DFT results

Task: estimate the HSE06 result for TaNiGa in P-62m.
Answer: N(E) within ~0.2 eV of EF 0.243 states/eV per atom

Task: estimate the HSE06 result for Be incorporated on the Ga sublattice in TlSe-type InGaTe2 (1/8 substitution).
Answer: calculated highest occupied to lowest unoccupied eigenvalue gap 0.000 eV

Task: estimate the r2SCAN result for W incorporated on the Mo sublattice in barium yttrium molybdenum oxide (Ba2YMoO6) in Fm-3m (1/4 substitution).
Answer: lattice parameter a 8.396 angstrom, ⟨d⟩ from the doped site to its 6 NNs 1.942 angstrom and relative variation of the volume per atom 0.150 %

Task: estimate the SG4 result for Bi substituting for Sn (12-fold site) in Pt5Sn2 in P4/mmm (12.5% Bi).
Answer: N(E) within ~0.4 eV of EF 0.309 states/eV per atom

Q: What does LDA give for a (001) film of rubidium sodium magnesium oxide (RbNaMgO2) (about 9 Å thick, orientation given in the ordered crystal's axes, with potassium in place of the outermost rubidium)?
A: The ionisation energy is 3.9 eV.

Task: estimate the PBEsol+D3(BJ) result for a (100) slab of strontium calcium germanide (SrCaGe) in P4/nmm (thickness t = 12.2 Å).
Answer: ionisation energy 2.9 eV

Task: estimate the r2SCAN+D3(BJ) result for SbAs3P12 in R3m.
Answer: calculated energy band gap 0.0 eV

Q: What does r2SCAN give for La6Ni2In2SbS13 in P3 (remark: not the ground state)?
A: The maximum local spin moment is 1.415 μB.

Task: estimate the PBEsol result for a (0001) slab of Au2Bi3 intermetallic in P63/mmc (thickness t = 13.3 Å) (remark: doubtful).
Answer: N(E) within ~0.2 eV of EF 0.709 states/eV per atom

Task: estimate the r2SCAN result for FePd3 intermetallic in I4/mmm.
Answer: N(E) within ~0.4 eV of EF 0.669 states/eV per atom, spin polarization near the Fermi level -39.40 % and maximum local spin moment 3.443 μB
In experiments on FePd3 (Pm-3m), the ordered moment is 2.86 μB (for Fe, ordered alloy, neutron diffraction).

Q: What does HSE06 give for Sn substituting for In (site 3 of 3) in Cu4In3AlSe8 in P1 (1 in 6) (remark: doubtful)?
A: The calculated max. energy gap near EF is 0.674 eV.
Experiment gives CuIn0.75Al0.25Se2 (alloy, I-42d) a band gap of 1.2 eV (film, optical transmission).

Task: estimate the r2SCAN+SOC result for Y5RuCu4 intermetallic in P4/mmm.
Answer: N(E) within ~0.2 eV of EF 0.603 states/eV per atom

Q: What does r2SCAN give for MgHfNiCu in F-43m?
A: The V/N is 15 Å³/atom.

Q: What does r2SCAN+SOC give for titanium aluminum nitride (Ti6Al2N) in P-3m1?
A: The N(E) within ~0.4 eV of EF is 0.902 states/eV per atom.

Q: What does HSE06+D3(BJ) give for Cl substituting for S in 1T-VS2 in P-3m1 (1 in 18) (remark: doubtful: it includes the strain energy of another functional's geometry)?
A: The substitutional energy is -1.0 eV.

Task: estimate the PET-OMat-S+D3(BJ) (machine-learned potential) result for Al5P2Sb3 in R3m.
Answer: formation energy from the elements -0.2 eV/atom

Q: What does HSE06 give for a (100) slab of gallium aluminum arsenide (GaAl2As3) in Pmn21 (thickness t = 10.0 Å)?
A: The surface energy γ is 0.8 J/m².

Task: estimate the PET-OMat-S (machine-learned potential) result for a (001) slab of Y2Pd2Cu3 intermetallic in C2/m (thickness t = 11.8 Å).
Answer: surface energy γ 1.2 J/m²

Task: estimate the r2SCAN+SOC result for S incorporated on the B sublattice in molybdenum aluminum boride (MoAlB4) in Immm (1/16 substitution) (remark: doubtful: it includes the strain energy of another functional's geometry).
Answer: substitutional energy 3.8 eV

Q: What does PBEsol give for a neutral Ni-on-Fe antisite defect in FePdNi intermetallic in I4mm (simulation box of 27 atoms)?
A: The N(E) within ~0.4 eV of EF is 0.882 states/eV per atom, the spin polarization near the Fermi level is -50.48 %, the total spin moment ms of the cell is 31.82 μB and the maximum local spin moment is 2.880 μB.

Q: What does HSE06 give for Sr2CuGaO3S in P4/nmm?
A: The calculated lowest direct band-gap energy E_dir is 2.061 eV.
Experiment gives it a band gap of 2.43 eV (powder, diffuse reflectance).

Q: What does PBEsol give for a neutral Al-on-Pd antisite in HfPdNiAl in P-6m2 (32-atom cell)?
A: The N(E) within ~0.4 eV of EF is 0.506 states/eV per atom.

Task: estimate the r2SCAN result for dicopper tin trisulfide (Cu2SnS3) in Cmc21.
Answer: lattice parameter a 11.44 angstrom, b-axis lattice constant 6.618 angstrom, unit cell dimension c 6.337 angstrom, density 4.736 g/cc, nearest-neighbor distance averaged over all atoms 2.314 angstrom and separation of the closest pair of atoms 2.292 angstrom
As measured, it has a = 11.457, b = 6.627, c = 6.322 Å (laboratory powder XRD, on the paper's own axes). As measured, Cu2SnS3 (cubic, F-43m) has a density of 4.69 g/cm³ (X-ray density).

Task: estimate the PET-MAD-S 1.6 (machine-learned potential) result for a (001) slab of sodium tin selenide (Na4SnSe4) in P-421c (thickness t = 14.5 Å).
Answer: surface energy γ 0.4 J/m²

Q: What does r2SCAN give for Cd incorporated on the Bi sublattice (6-fold site) in Bi3SbO7 in P-1 (1/12 substitution)?
A: The total spin moment ms of the cell is 1 μB and the maximum local spin moment is 0.143 μB.

Task: estimate the MACE-MPA-0 (machine-learned potential) result for a neutral P vacancy in Ga7P2As5 in I-4m2 (28-atom supercell, referenced to the pure elements).
Answer: E_form 2.6 eV

Task: estimate the SCAN result for neutral interstitial Ga in BaGa intermetallic in P63/mmc (simulation box of 24 atoms) (remark: doubtful).
Answer: N(E) within ~0.4 eV of EF 0.745 states/eV per atom

Q: What does PBEsol give for Rh2Pd3 intermetallic in R-3m?
A: The lowest ω_opt(Γ) (< 0 if imaginary) is 62.55 cm^-1.

Task: estimate the MS-B86bl result for a neutral Pt vacancy in LaRhPtAl2 intermetallic in P4/nmm (simulation box of 30 atoms).
Answer: N(E) within ~0.4 eV of EF 0.577 states/eV per atom

Q: What does optB88-vdW give for Ir incorporated on the Bi sublattice (site 2 of 2) in GeBi4Te7 in P-3m1 (1/12 substitution)?
A: The substitutional energy is 1.3 eV.

Q: What does HSE06 give for a neutral S-on-Se antisite defect in Y8CSe3S4 in R-3m (32-atom supercell, referenced to the pure elements) (remark: doubtful: it includes the strain energy of another functional's geometry)?
A: The E_form is -0.5 eV.

Q: What does r2SCAN give for B substituting for C (site 3 of 5) in HfZr3MoC5 in R3m (1 in 15)?
A: The substitutional energy is 1.4 eV.